Computed values

With r2SCAN+rVV10, we obtain for BeHF (P21/c) an energy of formation of -1.74 eV/atom.
With DFT (PBE), we obtain for RuGa2 (P6222) a volume of 14.4 Å³/atom.
With r2SCAN+U, we obtain for Ni$_{6}$Sb$_{2}$O$_{11}$ (P-1) a largest atomic moment of 1.66 μB, a magnetisation of 0.00 T and a lead of parallel spins over the best other order of -50 meV per magnetic atom.
With r2SCAN+rVV10, we obtain for K$_{2}$AgVS$_{4}$ (Fddd) a density of 2.94 g/cm³, an energy above competing phases of 43 meV/atom and a cohesive energy of 3.84 eV/atom.
Calculations on FeSiO3 (Pnma) with r2SCAN meta-GGA yield a volume of 8.4 Å³/atom. Experiment gives FeSiO3 (Pbca) a volume of 10.94 Å³/atom (297 K, diffraction).
With r2SCAN meta-GGA, we obtain for LiCa$_{4}$C$_{6}$N$_{3}$ (R3m) a volume of 13.1 Å³/atom.
Calculations on CsPb2I4Cl (I4/mcm) with HSE06 hybrid DFT yield a calculated least direct gap of 3.50 eV.
Calculations on CsMnBr3 (P63/mmc) with r2SCAN+rVV10 yield a net moment of 0.00 μB/atom.
With DD-RSH-CAM with spin-orbit coupling, we obtain for CaSnO$_{3}$ (Pnma) a calculated band gap of 5.49 eV. Experimentally, it has a band gap of 4.4 eV (orthorhombic perovskite).
Calculations on Mn$_{2}$O$_{3}$(OH) (Pmc2$_{1}$) with r2SCAN meta-GGA yield an energy of formation of -1.83 eV/atom.
With r2SCAN meta-GGA, we obtain for Sr6N3H2I (P-3m1) a calculated band gap of 2.22 eV.
With DFT (PBEsol), we obtain for MgTa$_{3}$C$_{4}$ (R-3m) a density of 11.45 g/cm³ and a states at Fermi level of 0.29 per eV per atom.
With HSE06 hybrid DFT, we obtain for Tl$_{4}$AuBr$_{3}$ (I-43m) a calculated least direct gap of 1.25 eV.
With r2SCAN meta-GGA, we obtain for Mn4NiZnB4 (Pmm2) an energy of formation of -0.36 eV/atom.
Calculations on NaCu$_{3}$Te$_{2}$ (R-3m) with r2SCAN+rVV10 yield a density of 6.42 g/cm³, an energy above competing phases of 55 meV/atom and a cohesive energy of 3.37 eV/atom.
Calculations on Th$_{2}$PaO$_{6}$ (P-3m1) with r2SCAN meta-GGA yield a density of 10.15 g/cm³, an energy above competing phases of 10 meV/atom and a cohesive energy of 7.99 eV/atom.